Computed values

We ran DFT (PBEsol) on PdK₂H₆ (Fm3̄m, no. 225) (remark: without LO-TO splitting) and found that its highest phonon wavenumber at q = 0 (without LO–TO splitting) is 1955 cm-1.

When AlCu₆Zr (P4/mmm, no. 123) (using the ZrPt₆Al cell parameters) is calculated with DFT (r2SCAN), the mean nearest-neighbour distance is 2.738 angstrom and the average of the 12 shortest interatomic distances from the Cu site is 2.800 angstrom.

When Rh₃Li₂NaO₆ (R3̄, no. 148) is calculated with TPSS, the hole eff. mass (directional harmonic avg.) is 2.491 mₑ.

When cubic aluminum nitride (F4̄3m, no. 216) (6 GPa) is calculated with SCAN+rVV10, the V/N is 10 Å^3/atom. As measured, AlN (P63mc) at ambient pressure has a volume of 10.43 Å³/atom (diffraction).

When LaYCN2O2 (P3m1) is calculated with SevenNet-0 (machine-learned potential), the enthalpy of formation is -2.2 eV/atom.

When Au₄Hf (I4/m, no. 87) is calculated with r2SCAN+SOC, the calculated bandgap energy is 0.0 eV.

When IrNiFe₂Ge₈ (Immm, no. 71) is calculated with DFT (PBEsol), the enthalpy of formation is -0.1 eV/atom.

We ran r2SCAN0 on germanium disulfide (P4₂/nmc, no. 137) (+2% axial strain in the [001] direction) and found that its calculated E_g^dir is 3.604 eV.

We ran hybrid DFT (HSE06) on CsCl-type strontium telluride (1 GPa) and found that its optical absorption threshold at 10 per micron is 2.580 eV, its power reflection coefficient at 589 nm is 24.32 %, its index of refraction n for 589 nm light is 2.946, its k at 589 nm is 0.017, its index of refraction n for 193 nm light is 1.550 and its k at 193 nm is 2.023. In the lab, SrTe (Fm-3m) at ambient pressure shows a refractive index of 2.408 (at 589 nm).

When CrNa₃H₆ (C2/m, no. 12) ((001) in-plane biaxial strain of -1.5%) is calculated with PBEsol+SOC, the magnetic moment is 0.3 μ_B/atom.

When Zn₂CdSeTe₂ (P3m1, no. 156) (+1.5% axial strain in the [112̄0] direction) is calculated with WC, the V/N is 28 Å^3/atom.

When Au2NiSn (R3m) is calculated with r2SCAN+SOC, the calculated bandgap energy is 0.0 eV.